| formula | space group | functional | calculated band gap [eV] | expt. |
|---|---|---|---|---|
| NiRb₃O₃ | C2/m, #12 | r²SCAN | 1.02 | - |
| TiLi₂K₂S₄ | P4₂/mcm, #132 | DD-RSH-CAM | 4.71 | - |
| Ba₃IrC₃N₃ | P6̄, #174 | r²SCAN | 0.00 | - |
| NiMnThGe₂ | P4₂/mmc, #131 | r²SCAN | 0.00 | - |
| In₂AgLiSe₄ | P222₁, #17 | r2SCAN+rVV10 | 1.11 | - |
| Cm₃Pd₂Ga₅Al₄ | Immm, #71 | r²SCAN | 0.00 | - |
| TaInCd₂O₆ | P2₁/c, #14 | HSE | 3.77 | - |
| ThPtPb | F-43m | HSE | 0.51 | - |
| Cu₃BaAsS | P3m1, #156 | HSE | 1.21 | - |
| MgZn2-type Pb₂K | - | r²SCAN | 0.00 | - |
| AlSI | P2/c | HSE | 4.32 | - |
| Ba2RhH5 | Pmn21 | HSE | 1.30 | - |
| TlF3 | Fm-3m | HSE | 0.46 | - |
| Tl2ScInSe4 | P2/m | HSE | 0.00 | - |
| LiInO2 | I41/amd | HSE | 3.39 | optical gap = 4.0 eV (from a Tauc plot, at an unstated temperature, by diffuse reflectance, on a powder) |
| potassium ozonide (KO₃) | I4/mcm, #140 | r2SCAN+rVV10 | 1.71 | - |
| TiIrBi | F-43m | HSE | 1.38 | - |
| HfCaN₂ | I4₁/amd, #141 | HSE | 1.08 | - |
| ilmenite AgSbO3 | R-3 | HSE | 1.79 | band gap = 2.5 eV (ilmenite, ceramic, 300 K, spectroscopic ellipsometry) |
| Cr(OH)₂F·H₂O | P2₁, #4 | r2SCAN+U+rVV10 | 3.16 | - |
| Li₂RbBr₃ | Cmc2₁, #36 | r2SCAN+rVV10 | 4.87 | - |
| IrSc₆Te₂ | P6̄2m, #189 | r²SCAN | 0.00 | - |
| BeLiRbF₄ | Pna2₁, #33 | PBE0 | 9.76 | - |
| TlHgSi₅As₃ | P3m1, #156 | HSE | 0.00 | - |